{"formula": "ThNF", "sg": "R-3m", "xc": "r²SCAN+rVV10", "shear elastic modulus [GPa]": 68, "elastic modulus [GPa]": 179}
{"formula": "Cu2TiAl", "sg": "Fm-3m", "xc": "r2SCAN", "bulk modulus K [GPa]": 150}
{"formula": "FeRb₈Sb₇S₁₆", "sg": "C2, no. 5", "xc": "HSE06", "calculated E_gap [eV]": 2.05}
{"formula": "NbLaO₄", "sg": "I4₁/amd, no. 141", "xc": "r²SCAN+rVV10", "bulk modulus K [GPa]": 120, "experimental value": "NbLaO4 (C2/c): bulk modulus = 111 GPa (high-pressure study to 3.3 GPa)"}
{"formula": "CuBe5O6", "sg": "P42/mmc", "case": "(101) surface", "xc": "r²SCAN+U", "workfunction [eV]": 6.15}
{"formula": "Co₂ScB₂(001)", "sg": "I4/mmm, no. 139", "case": "another termination, nonmagnetic calculation", "xc": "r2SCAN", "workfunction [eV]": 1.77}
{"formula": "SrAl₄SnO₁₄B₄", "sg": "P-1, no. 2", "xc": "r2SCAN", "magnetic moment per atom [μB/atom]": 0.00}
{"formula": "Hf₂CaN₃", "sg": "P-3m1, no. 164", "xc": "r²SCAN+rVV10", "volume per atom [Å³/atom]": 12.3}
{"formula": "TaHf₆ScGe₁₆", "sg": "Cmm2, no. 35", "xc": "r2SCAN", "bulk modulus K [GPa]": 120}
{"formula": "KLaMgTeO6", "sg": "I-4", "xc": "HSEsol", "ΔEf [eV per atom]": -2.32}
{"formula": "In₂Sc₂BaO", "sg": "P4/mmm, no. 123", "xc": "r2SCAN", "calculated density [g/cm³]": 5.49, "decomposition energy ΔEd (compound minus competing phases) [meV atom⁻¹]": 206, "cohesive energy [eV per atom]": 4.23, "electronic density of states at the Fermi level N(EF) [per eV per atom]": 0.64}
{"formula": "CuMn₃", "sg": "P4/nmm, no. 129", "xc": "r2SCAN", "bulk modulus K [GPa]": 93}
{"formula": "Ga₂Ni₁₂CoSb", "sg": "I4/mmm, no. 139", "xc": "r2SCAN", "volume per atom [Å³/atom]": 11.3}
{"formula": "CdCa₃O₄", "sg": "I4/mmm, no. 139", "xc": "HSE06", "calculated Eg (direct) [eV]": 4.09, "calculated SOC-corrected band gap [eV]": 3.25, "calculated density [g/cm³]": 4.54, "decomposition energy ΔEd (compound minus competing phases) [meV atom⁻¹]": 0}
{"formula": "LaBi10CuTa4O28", "sg": "P1", "case": "(01-1) surface", "xc": "r2SCAN", "surface formation energy [J/m²]": 0.60}
{"formula": "Ba3P6O6N8", "sg": "P-3", "xc": "G₀W₀@r²SCAN", "calculated G0W0 band gap [eV]": 7.03}
{"formula": "GaPd₆Sb(113)", "sg": "P4/mmm, no. 123", "xc": "r2SCAN", "workfunction [eV]": 4.67}
{"formula": "VAg₃Se₄", "sg": "P-43m, no. 215", "xc": "r2SCAN", "calculated density [g/cm³]": 4.90, "decomposition energy ΔEd (compound minus competing phases) [meV atom⁻¹]": 6, "cohesive energy [eV per atom]": 3.32}
{"formula": "Zn₁₁Mg₃O₁₄", "sg": "Cm, no. 8", "xc": "HSE06", "calculated Eg (direct) [eV]": 3.12}
{"formula": "LaF₃", "sg": "P6₃/mmc, no. 194", "xc": "r2SCAN", "volume per atom [Å³/atom]": 13.7, "experimental value": "volume = 13.70 Å³/atom (diffraction)"}
{"formula": "Ac2AsSe", "sg": "Fd-3m", "xc": "r2SCAN", "volume per atom [Å³/atom]": 32.5}
{"formula": "Bi₁₅GdTe₁₅Se₁₆S(1-20)", "sg": "P1, no. 1", "xc": "r²SCAN+rVV10", "surface formation energy [J/m²]": 0.34}
{"formula": "MgCd4Se5", "sg": "I-4", "xc": "r²SCAN+rVV10", "volume per atom [Å³/atom]": 27.9}
{"formula": "K2Fe2SnSi5O16", "sg": "P1", "xc": "r²SCAN+U", "site magnetic moment (max.) [μ_B]": 3.83, "μ_0M_s [T]": 0.00, "ferromagnetic stabilization energy relative to the lowest competing magnetic order [meV per magnetic atom]": -4.7}